PBE+D3(BJ) predicts that a sheet of HfPtSSe3 [Cm] (1 layer) has an electron effective mass of 0.39 m_0. r2SCAN+rVV10 predicts that neutral cobalt on the iron site (CoFe) in Ni4PtCo2Fe [P-4m2] (calculated in a cell of 32 atoms) has a N(E) within ~0.4 eV of EF of 0.806 states/eV per atom, a spin polarisation in the vicinity of the Fermi level of -64.16 %, a total magnetization of the cell of 38.8 μ_B and a largest single-site spin moment (m_max) of 2.982 μ_B. GGA-PBEsol gives silver incorporated on the copper sublattice (AgCu) (site 1 of 3) in ordered Zr0.5Ti0.5Cu [Cm] (1 out of 12) a N(E) within ~0.4 eV of EF of 1.077 states/eV per atom. r²SCAN gives trigonal BaSi2 [P-3m1] a N(E) within ~0.2 eV of EF of 0.276 states/eV per atom. HSE predicts that a 2D sheet of MoSnW2S6Se2 (remark: doubtful: this k-mesh is coarse for a metal) has a workfunction of 5.7 eV. r²SCAN predicts that Cu5Ni5La2 [Amm2] (remark: doubtful: it includes the strain energy of another functional's geometry) has a formation enthalpy of -0.2 eV per atom. GGA-PBE gives MgCdZnO3 [P3m1] an average volume per atom of 11 A^3/atom. GGA-PBE predicts that the Co2CeSi2 (100) surface [I4/mmm] (t_film = 3.9 Å) (remark: doubtful: it includes the strain energy of another functional's geometry) has a specific surface energy of 1.9 J/m². PBE+D3(BJ) gives a 2D sheet of ordered GaTe0.5Se0.5 a theoretical band gap Eg of 1.3 eV. GGA-PBEsol predicts that EuO [Fm-3m] has a lattice parameter a of 4.965 Å. Experimentally, it has a = 5.144 Å (rock salt, 300 K). PET-MAD-S 1.6 (machine-learned potential) gives Ir3Hf [Pm-3m] an average volume per atom of 15 A^3/atom. Measurements on it find a volume of 15.13 Å³/atom (diffraction). GGA-PBEsol gives a neutral Ti-on-Hf antisite in HfTiSO [P3m1] (36-atom cell) an average outward movement of the atoms coordinating the defect site of -0.021 Å and a largest host-atom relaxation distance of 0.048 Å.